{"formula": "GaN: the GaN(10−10) surface with 1 O and 3 H added, structure f11d33", "xc": "PBEsol", "energy from the start [eV]": -0.66}
{"formula": "Na10Li18Si7O28", "sg": "P1, triclinic", "xc": "r2SCAN meta-GGA", "density [g/cm³]": 2.51, "energy above competing phases [meV/atom]": 49, "cohesive energy [eV/atom]": 4.83}
{"formula": "Tl2AlSe2Br", "sg": "I-4m2, tetragonal", "case": "(110)-oriented surface", "xc": "band alignment in G0W0 (on r²SCAN's bands)", "ionisation energy by G0W0 [eV]": 6.18, "electron affinity by G0W0 at the most stable face [eV]": 3.89}
{"formula": "GaP with 1×10¹⁴ cm⁻³ Zn at +0.6% strain", "xc": "effective-mass theory with HSE06 parameters and dopant level", "binding energy [meV]": 50.3, "rms radius [nm]": 2.25}
{"formula": "sodium magnesium chloride (Na2MgCl4)", "sg": "Pbam, orthorhombic", "xc": "r2SCAN meta-GGA", "formation energy [eV/atom]": -2.12}
{"formula": "K2SbF5", "sg": "Cmcm, orthorhombic", "xc": "GW (G₀W₀@r²SCAN)", "calculated band gap [eV]": 8.26}
{"formula": "iron aluminum boride (FeAlB)", "sg": "Cmcm, orthorhombic", "xc": "r2SCAN meta-GGA", "density [g/cm³]": 5.16, "energy above competing phases [meV/atom]": 95, "cohesive energy [eV/atom]": 5.00, "states at Fermi level [per eV per atom]": 0.23}
{"formula": "RbKCuP", "sg": "Pbcm", "xc": "HSE06 hybrid DFT", "calculated band gap [eV]": 1.93}
{"formula": "nickel iron telluride (Ni2FeTe2)", "sg": "P2_1/m, monoclinic", "xc": "r2SCAN meta-GGA", "largest atomic moment [μB]": 3.10, "magnetisation [T]": 0.00, "size of the spin polarisation at Fermi level [%]": 0.0, "lead of parallel spins over the best other order [meV per magnetic atom]": -23}
{"formula": "potassium neodymium telluride (KNdTe4)", "sg": "P4/nbm, tetragonal", "xc": "r²SCAN+rVV10", "volume [Å³/atom]": 34.7, "experiment": "volume 34.78 Å³/atom (diffraction)"}
{"formula": "La-Bi compound La4Bi", "sg": "I4/m, tetragonal", "case": "(110)-oriented surface", "xc": "r²SCAN+rVV10", "remark": "perhaps lowered by a distortion", "surface energy [J/m2]": 0.83}
{"formula": "smithsonite (ZnCO3)", "sg": "R-3c, rhombohedral", "xc": "r2SCAN meta-GGA", "volume [Å³/atom]": 9.3, "experiment": "volume 9.39 Å³/atom (diffraction)"}
{"formula": "lutetium iron boride (LuFeB4)", "sg": "Pbam, orthorhombic", "xc": "r2SCAN meta-GGA", "volume [Å³/atom]": 9.2}
{"formula": "ZrCu2P2", "sg": "P-3m1", "xc": "r²SCAN+rVV10", "formation energy [eV/atom]": -0.78}
{"formula": "Si: the Si(001) surface with 1 Al and 3 H added, structure 6728a0", "xc": "r2SCAN meta-GGA", "energy from the start [eV]": -0.23}
{"formula": "Mg-doped GaP (1×10¹⁴ cm⁻³) under +0.6% strain", "xc": "effective-mass theory with HSE06 parameters and dopant level", "binding energy [meV]": 43.5, "rms radius [nm]": 2.55}
{"formula": "tantalum niobium vanadium oxide (TaNbV2O10)", "sg": "P2_1/c, monoclinic", "case": "hydrogen interstitial defect", "xc": "the study of a defect (r²SCAN+rVV10, against HSE06's band edges)", "formation energy of interstitial H⁺ at the valence-band top, from H2 gas [eV]": -2.79}
{"formula": "B(iPr)(SMe)2, 250 °C", "xc": "B3LYP-D3(BJ) energies with OrbMol vibrations in transition-state theory", "log10 of the selectivity for oxide": 0.04}
{"formula": "Os2TaAl", "sg": "Fm-3m", "case": "(110) surface", "xc": "r2SCAN meta-GGA", "surface energy [J/m2]": 3.14}
{"formula": "actinium palladium germanide (AcPdGe2)", "sg": "Immm, orthorhombic", "case": "(013)-oriented surface", "xc": "r2SCAN meta-GGA", "surface energy [J/m2]": 0.93}
{"formula": "half-Heusler HfPdSn", "xc": "r²SCAN+rVV10", "net magnetic moment [μB/atom]": 0.00}
{"formula": "potassium beryllium telluride (K2Be3Te4)", "sg": "C222, orthorhombic", "case": "antimony-on-tellurium substitution", "xc": "r²SCAN+rVV10, against HSE06's band edges", "defect's donor level, below the conduction-band bottom [eV]": 2.03, "dopant's acceptor level above the valence-band top [eV]": 1.22, "defect's deepest level, from the nearer band edge [eV]": 1.22}
{"formula": "lithium gold telluride (Li3AuTe2)", "sg": "Ibam, orthorhombic", "xc": "r2SCAN meta-GGA", "formation energy [eV/atom]": -0.82}
{"formula": "Pa-Al compound PaAl4", "sg": "I4/mmm, tetragonal", "xc": "r2SCAN meta-GGA", "volume [Å³/atom]": 19.1}